First-principles data

## Sr4CuSbTe3 [P63/mmc]
an optimally tuned hybrid with spin-orbit coupling results
computed band gap: 1.30 eV

## HfTi2CN2 [P3m1]
r²SCAN results
volume: 10.5 Å³ per atom

## orthorhombic HfO6Zr2 [No. 29], (1 3 1)-oriented surface
r²SCAN results
remark: may be polar
surface energy: 1.56 J/m²

## α-vanadium(IV) oxide sulfate [No. 85]
r²SCAN results
volume: 11.4 Å³ per atom
measured: volume 11.48 Å³/atom (diffraction)

## orthorhombic Ba2CdHfO5 [No. 46]
r²SCAN results
volume: 16.7 Å³ per atom

## hexagonal FeNiP [No. 189], (10-10)-oriented surface
r²SCAN results
work function: 4.58 eV

## trigonal CuIrSn2 [No. 164]
r²SCAN+rVV10 results
energy of formation: -0.16 eV per atom

## Ni4Nb2O9 [Pbcn], neutral O vacancy, O-rich
r²SCAN+U results
defect formation energy: 5.24 eV

## orthorhombic Mg5Mn2O8 [No. 71], (0 0 1)-oriented surface
r²SCAN+U results
remark: may be polar
surface energy: 1.05 J/m²

## tetragonal CsO10Y10 [No. 139]
r²SCAN+rVV10 results
surface energy of the lowest termination of the easiest face: 0.15 J/m²
work function of the lowest termination of the easiest face: 1.93 eV

## LiRh4In5 [Cmmm]
r²SCAN+rVV10 results
density: 10.03 g/cm³
energy above competing phases: 39 meV/atom
cohesive energy: 4.30 eV/atom
states at Fermi level: 0.40 per eV per atom

## K4PtO5 [C2]
r²SCAN results
volume: 17.5 Å³ per atom